{"formula": "orthorhombic GeHf2O8Pb", "sg": "Cmm2, no. 35", "case": "in the Hf2SnGeO8 lattice", "xc": "TASK", "calculated lowest direct band-gap energy E_dir [eV]": 2.686}
{"formula": "zinc-blende GaN", "case": "+3% [111] uniaxial strain, lateral dimensions fixed", "xc": "HSE06", "calculated lowest direct band-gap energy E_dir [eV]": 2.698, "expt.": "unstrained GaN (zincblende, F-43m): band gap = 3.24 eV (300 K, direct)"}
{"formula": "triclinic S4VY", "sg": "P-1, no. 2", "case": "external pressure of 1 GPa", "xc": "DD-RSH-CAM", "calculated lowest direct band-gap energy E_dir [eV]": 2.900}
{"formula": "rhombohedral AlInO3", "sg": "R3m, no. 160", "case": "external pressure of 6 GPa", "xc": "MS2", "calculated lowest direct band-gap energy E_dir [eV]": 2.982}
{"formula": "tetragonal LiO4PZn", "sg": "I-4, no. 82", "case": "uniaxial [100] strain of +1%", "xc": "HSE06", "calculated lowest direct band-gap energy E_dir [eV]": 7.148}
{"formula": "LiO", "sg": "P42/mnm", "case": "-1% biaxial strain in the (001) plane", "xc": "RS-DDH", "calculated lowest direct band-gap energy E_dir [eV]": 8.034, "expt.": "unstrained LiO (P63/mmc): optical gap = 3.0 eV (powder, 295 K, UV/Vis diffuse reflectance)"}
{"formula": "rhombohedral BN", "case": "uniaxial [11-20] strain of -2%", "xc": "r2SCAN+rVV10", "calculated lowest direct band-gap energy E_dir [eV]": 5.412, "expt.": "BN (hexagonal (layered), P63/mmc): smallest direct gap = 6.42 eV (film, 300 K, photocurrent excitation spectroscopy)"}
{"formula": "tetragonal CuGeInS4", "sg": "I-4, no. 82", "xc": "DD-RSH-CAM", "calculated lowest direct band-gap energy E_dir [eV]": 2.994}
{"formula": "scheelite-type BaO4W", "sg": "I4_1/a, no. 88", "case": "sheared by +1.2% between the [110] and [001] axes", "xc": "r2SCAN+rVV10", "calculated lowest direct band-gap energy E_dir [eV]": 5.273}
{"formula": "InAl2BN4", "sg": "P-42m", "case": "+2% biaxial strain in the (001) plane", "xc": "HSE06", "calculated lowest direct band-gap energy E_dir [eV]": 3.082}
{"formula": "orthorhombic Ge2KLaO6", "sg": "Imm2, no. 44", "xc": "HSE06", "calculated lowest direct band-gap energy E_dir [eV]": 2.248}
{"formula": "cubic ordered Ta0.75Nb0.25CoGe", "sg": "P-43m, no. 215", "case": "uniaxial [110] strain of +1%", "xc": "HSE06", "calculated lowest direct band-gap energy E_dir [eV]": 1.957, "energy relative to the unstrained structure [meV atom⁻¹]": 1.396, "uniaxial stress σ (positive in tension) [GPa]": 2.985}
{"formula": "monoclinic Al2InN6Y3", "sg": "C2/m, no. 12", "case": "in the Y3Sc2InN6 lattice", "xc": "TM", "calculated lowest direct band-gap energy E_dir [eV]": 1.286}
{"formula": "tetragonal AgCl4Cu3", "sg": "I-42m, no. 121", "xc": "GW (G0W0 from HSE06)", "calculated lowest direct band-gap energy E_dir [eV]": 2.454}
{"formula": "trigonal Ca3Cu2P4Zn2", "sg": "P-3m1, no. 164", "case": "uniaxial [0001] strain of -4.5%", "xc": "HSE06", "calculated lowest direct band-gap energy E_dir [eV]": 0.960}
{"formula": "ZrGe2C3", "sg": "Imm2", "xc": "HSE06", "calculated lowest direct band-gap energy E_dir [eV]": 1.583}
{"formula": "GaO", "sg": "Immm", "case": "at 4 GPa", "xc": "GW (G0W0 from HSE06)", "calculated lowest direct band-gap energy E_dir [eV]": 4.326}
{"formula": "thortveitite-type Ge2In2O7", "case": "(001) in-plane biaxial strain of +0.5%", "xc": "LDA", "calculated lowest direct band-gap energy E_dir [eV]": 1.954, "expt.": "unstrained Ge2In2O7 (C2/m): band gap = 4.43 eV"}
{"formula": "InSb3N2As2", "sg": "P3m1", "xc": "r2SCAN", "calculated lowest direct band-gap energy E_dir [eV]": 0.752}
{"formula": "tetragonal Ag2MgS4Si", "sg": "I-4, no. 82", "xc": "HSE06", "calculated lowest direct band-gap energy E_dir [eV]": 3.222, "reciprocal of the direction-averaged inverse hole effective mass [m0]": 1.050}
{"formula": "chalcopyrite InLiTe2", "sg": "I-42d, no. 122", "xc": "HSE06", "calculated lowest direct band-gap energy E_dir [eV]": 2.261, "expt.": "band gap = 1.5 eV (tetragonal, direct)"}
{"formula": "monoclinic MgO3Sn", "sg": "C2/m, no. 12", "xc": "r2SCAN", "calculated lowest direct band-gap energy E_dir [eV]": 2.952}
{"formula": "HfSiC2", "sg": "P63mc", "xc": "PBEsol", "calculated lowest direct band-gap energy E_dir [eV]": 1.061}
{"formula": "trigonal Pb5S4Se2Sn", "sg": "P-3m1, no. 164", "case": "+2.4% equibiaxial strain in (11-20), other strain components zero", "xc": "HSE06", "calculated lowest direct band-gap energy E_dir [eV]": 0.815}
{"formula": "triclinic ordered Cs0.75Rb0.25AsH", "sg": "P1, no. 1", "case": "external pressure of 1 GPa", "xc": "HSE06", "calculated lowest direct band-gap energy E_dir [eV]": 1.360}
{"formula": "monoclinic Al4As4GaInP2", "sg": "Cm, no. 8", "case": "+3% equibiaxial strain in (100), other strain components zero", "xc": "r2SCAN", "calculated lowest direct band-gap energy E_dir [eV]": 1.571}
{"formula": "Ti2CN4", "sg": "P-3m1", "xc": "HSE06", "calculated lowest direct band-gap energy E_dir [eV]": 2.632}
{"formula": "orthorhombic HfO8SiTi2", "sg": "Cmm2, no. 35", "xc": "HSE06", "calculated lowest direct band-gap energy E_dir [eV]": 3.410}
{"formula": "Ba2ZrTiO6", "sg": "Fm-3m", "xc": "PBEsol", "calculated lowest direct band-gap energy E_dir [eV]": 2.387}
{"formula": "GaAl2PAs2", "sg": "P3m1", "xc": "DD-r2SCANH", "calculated lowest direct band-gap energy E_dir [eV]": 2.401}
{"formula": "tetragonal ordered CuGa0.5Al0.5Se2", "sg": "I-4, no. 82", "case": "sheared by +1.8% between the [110] and [001] axes", "xc": "r2SCAN", "calculated lowest direct band-gap energy E_dir [eV]": 0.973}
{"formula": "WMo3SSe7", "sg": "P3m1", "case": "at 3 GPa", "xc": "HSE06+D3(BJ)", "calculated lowest direct band-gap energy E_dir [eV]": 1.520}